First-principles data

With TM, we obtain for HfZr₂CN₂ in Imm2, #44 an E_form of -1.64 eV/atom.

Calculations on In₂Te in P3̄m1, #164 with WC (remark: doubtful) yield a Fermi velocity averaged over the Fermi surface of 7.177 10⁵ m/s.

With GAM, we obtain for ordered Li₀.₅K₁.₅S in P4̄m2, #115 an electron band mass of 0.37 m₀.

Calculations on LaAg₂Si₂ in I4/mmm, #139 with r²SCAN (remark: without LO-TO splitting) yield a maximum zone-center phonon frequency (no LO-TO splitting) of 425 cm⁻¹.

With GGA-PBEsol, we obtain for Hg4SnSe3Te2 in R3m a calculated band gap of 0.00 eV.

Calculations on Pd₅Sn₇ in I4mm, #107 (-4.5% uniaxial strain along [100]) with GGA-PBEsol yield a density of states within about 0.4 eV of the Fermi energy of 0.375 states/eV per atom, a strain energy per atom of 13.74 meV atom⁻¹ and a uniaxial normal stress (compression negative) of -4.642 GPa.

With HSE06+D3, we obtain for ordered GaTe₀.₅Se₀.₅ in P6̄m2, #187 (+2.4% uniaxial strain along [11-20]) a calculated band gap of 0.77 eV. In the lab, GaTe0.5Se0.5 (alloy, monoclinic, C2/m) shows a band gap of 1.8 eV (nanostructure, photoluminescence).

Calculations on LaLuAg₂Cu₂Zn₆ in Imm2, #44 (+1.6% biaxial strain in the (010) plane) with r²SCAN yield an atomic volume of 17.5 Å3/atom.